formula & symmetry & method & formation enthalpy [eV atom⁻¹] & measured \\
\hline
Cd2Ge2PAs3 & C2 & DFT (LDA) & -0.05 & - \\
CdHgS$_4$Zn$_2$ & Pm & DFT-PBEsol & -0.57 & - \\
PtSnSe & Pca21 & DFT-r2SCAN & -0.64 & - \\
Ga$_2$Ru & Fddd & DFT-r2SCAN & -0.44 & formation enthalpy -0.425 eV per atom (give or take 0.017, by direct synthesis calorimetry) \\